In2ZnS4 (Fmm2, No. 42) was studied in PBEsol, where its cell volume per atom equals 23.4 Å^3/atom. In the lab, In2ZnS4 (R3m) shows a volume of 22.90 Å³/atom (diffraction).
Zr2TiGeO8 (Cm) (+3% biaxial strain in the (100) plane, other dimensions held) was studied in LDA, where its computed min. direct gap equals 3.268 eV.
GaAgSeS (I212121, No. 24) (-3% biaxial strain in the (001) plane, other dimensions held) was studied in r²SCAN, where its hole effective mass (harmonic mean over directions) equals 0.432 m0 and its ⟨σ_∥⟩ (tension positive) equals -4.784 GPa.
delta′-NbN (P63/mmc) was studied in PET-MAD-S 1.6 (machine-learned potential), where its cell volume per atom equals 10.9 Å^3/atom. When NbN (P63/mmc) is measured, the volume is 10.55 Å³/atom (diffraction).
CaSr2O3 (P-3m1, No. 164) (-1.2% biaxial strain in the (0001) plane) was studied in revPBE+D3, where its computed bandgap equals 3.39 eV.
Within PBE+U, Ni5Fe2Li5O12 (C2, No. 5) is found to have a cell volume per atom of 8.9 Å^3/atom.
Within LDA, TiGe (F-43m) (remark: doubtful: the gap is so narrow that the bands may be crossed or inverted) is found to have a computed bandgap of 0.10 eV.
Within revPBE+SOC, Heusler SnRh2Mn (Fm-3m, No. 225) is found to have an electronic density of states near the Fermi level (within about 0.2 eV) of 0.490 states/eV per atom, a Fermi-surface average of v_F of 3.818 10⁵ m/s and a largest atomic spin magnetic moment of 3.827 μ_B.
Sn2ZnMgO6 (R3, No. 146) was studied in revPBE, where its m_e* equals 0.23 m0.
AlBN2 (P-4m2, No. 115) (+2.4% shear strain between [100] and [001]) was studied in PET-MAD-S 1.6+D3(BJ) (machine-learned potential), where its lowest zone-center optical phonon frequency (negative if imaginary) equals 447.6 cm-1.
TiNbAl6 (Cmmm) was studied in optB88-vdW, where its electronic density of states near the Fermi level (within about 0.2 eV) equals 0.332 states/eV per atom.
Within PBE, GaCo4Mn2Ge (R-3m, No. 166) is found to have a net spin moment of 1.13 Bohr magnetons per atom.
Within SevenNet-0 (machine-learned potential), KYF4 (R-3m) (+1.5% shear strain between [0001] and [1-100]) is found to have a lowest zone-center optical phonon frequency (negative if imaginary) of 84.91 cm-1.
GaIn2ScO6 (P-6m2, No. 187) (at 8 GPa) was studied in PBE, where its computed bandgap equals 1.98 eV.
MgLiRbF4 (P4/mmm, No. 123) was studied in SevenNet-0 (machine-learned potential), where its cell volume per atom equals 15.9 Å^3/atom.
Within WC, α-quartz BeF2 (P3121) (-0.75% biaxial strain in the (0001) plane) is found to have a computed min. direct gap of 8.687 eV.
Within PBE, Zr3SnPb2O9 (P4/mmm, No. 123) is found to have an E_f of -2.42 eV atom⁻¹.
CoSi (Fm-3m, No. 225) was studied in PBE, where its electronic density of states near the Fermi level (within about 0.2 eV) equals 0.759 states/eV per atom and its total-energy difference E − E_P213 equals 708.2 meV atom⁻¹.
HfZrO4 (P-4m2) (+2.4% biaxial strain in the (100) plane) was studied in PET-MAD-S 1.6 (machine-learned potential), where its strain energy E_s equals 11.17 meV atom⁻¹ and its ⟨σ_∥⟩ (tension positive) equals 6.172 GPa.
KH2PO3S (Cm, No. 8) (+2% biaxial strain in the (100) plane) was studied in PBEsol, where its static k value equals 7.2.
Within PBE, a free-standing 2D crystal of SnMg2Br6 is found to have a computed bandgap of 2.98 eV.
Within PET-OMAD-S (machine-learned potential), CaFCl (P63/mmc, No. 194) (+1% biaxial strain in the (11-20) plane) is found to have a cell volume per atom of 17.9 Å^3/atom. When unstrained CaFCl (P4/nmm) is measured, the volume is 17.23 Å³/atom (diffraction).
Within PBEsol, Fe2KAs2 (I4/mmm, No. 139) (-0.5% uniaxial strain along [100]) is found to have an electronic density of states near the Fermi level (within about 0.2 eV) of 0.843 states/eV per atom, a spin polarisation of the electronic states near the Fermi level of -64.91 %, a largest atomic spin magnetic moment of 0.820 μ_B, a strain energy E_s of 0.058 meV atom⁻¹ and a uniaxial stress (+ tensile, − compressive) of -0.254 GPa.
Within PET-OMAD-S (machine-learned potential), TiSi (Cmmm) (+1.5% biaxial strain in the (001) plane) is found to have a strain energy E_s of 4.273 meV atom⁻¹ and a ⟨σ_∥⟩ (tension positive) of 3.178 GPa.
Within PET-OMat-S (machine-learned potential), CdMgSSe (Pmm2, No. 25) is found to have a cell volume per atom of 26.4 Å^3/atom.
Within PBEsol, Cu4KSe3 (P4/mmm, No. 123) (-1.2% uniaxial strain along [100]) is found to have an electronic density of states near the Fermi level (within about 0.2 eV) of 0.391 states/eV per atom, a strain energy E_s of 0.430 meV atom⁻¹ and a uniaxial stress (+ tensile, − compressive) of -0.590 GPa.
Zr3GeO8 (I-42m) (+0.8% biaxial strain in the (001) plane) was studied in LDA, where its computed min. direct gap equals 4.137 eV.
Zn2CdS3 (P63mc, No. 186) was studied in PBEsol, where its lattice parameter a equals 3.878 Å, its length of lattice vector c equals 19.30 Å, its theoretical density equals 4.484 g/cc and its average nearest-neighbour interatomic distance equals 2.350 Å.
Within PBE, a free-standing 2D crystal of HfS2 is found to have an electron affinity χ of 5.09 eV.
Within rSCAN, Zr2Hf3N5 (R-3m, No. 166) (+3% uniaxial strain along [010]) is found to have an electronic density of states near the Fermi level (within about 0.2 eV) of 0.300 states/eV per atom, a strain energy E_s of 12.46 meV atom⁻¹ and a uniaxial stress (+ tensile, − compressive) of 11.31 GPa.
Within PBE, Na2Rb3Br5 (I4/mmm, No. 139) (at 2 GPa) is found to have a cell volume per atom of 33.6 Å^3/atom.
Au2AgN (P4/mmm, No. 123) (+0.5% biaxial strain in the (001) plane) was studied in HSE06+D3(BJ), where its computed bandgap equals 0.67 eV.